At the r2SCAN+rVV10 level, tetragonal Cu₃GeTe₄ (I4̄2m, No. 121) shows an E_form of -0.12 eV per atom.
At the the study of a defect (r2SCAN, against HSE06's band edges, with one trapped carrier's self-interaction removed) level, magnesium-site copper in tetragonal Mg₃BN₃ (P4/mmm, No. 123) shows a defect formation energy (DFE) with EF at the center of the band gap, under defect-favoring growth conditions of 1.25 eV and a defect formation energy E_f (most stable site, EF at mid-gap, growth conditions favoring the defect) of 1.25 eV.
At the r2SCAN (on a learned potential's structures, which DFT didn't relax again where its forces were small, with any size correction from that potential's own relaxations) level, cubic SrTiO₃ (Pm3̄m, No. 221) (ion: Cu, by: interstitial, directions: 1) shows an Em (Cu_i, lowest-barrier path) of 1.136 eV.
According to r2SCAN, orthorhombic Ta₆Cr₃Co₃C₂ (Imm2, No. 44) has a theoretical energy gap of 0.00 eV.
According to r2SCAN+rVV10, the (010) surface of CdZn4Te4Se (Imm2) has an E_surf of 0.42 J/m2.
According to r2SCAN, orthorhombic Ba₂PtAu (Amm2, No. 38) has a calculated density of 8.78 g/cm3, a formation energy with respect to competing phases of 14 meV per atom, an atomization energy per atom of 4.12 eV per atom and a N(EF) of 0.54 per eV per atom.
According to r2SCAN+rVV10, rhombohedral CrBr₃ has a maximum local magnetic moment of 2.85 μ_B, a net magnetization of 0.33 T and an energetic preference for ferromagnetism over the lowest-lying alternative ordering of 1 meV per magnetic atom. Measurements on it find an ordered moment of 2.74 μB (rhombohedral layered, for Cr, 6 K, neutron powder diffraction) and a saturation magnetisation of 0.339 T (BiI3 type).
According to r2SCAN, Cd16OSe15 (I-43m) (no spin) has a calculated density of 5.61 g/cm3 and an atomization energy per atom of 2.58 eV per atom.
According to r2SCAN, NiSb2O4 (P42/mbc) has a net magnetization of 0.00 μ_B/atom.
According to r2SCANh, cubic Zn₂₆InS₂₇ (F4̄3m, No. 216) has a calculated density of 4.13 g/cm3 and a formation energy with respect to competing phases of 33 meV per atom.
At the r2SCANh level, LaNiB3O7 (Cmme) shows a V/N of 9.1 Å³/atom.
At the r2SCAN level, tetragonal Mn₂Ni (I4/mmm, No. 139) (nonmagnetic calculation) shows a calculated density of 8.82 g/cm3, an atomization energy per atom of 3.23 eV per atom and a N(EF) of 1.317 per eV per atom.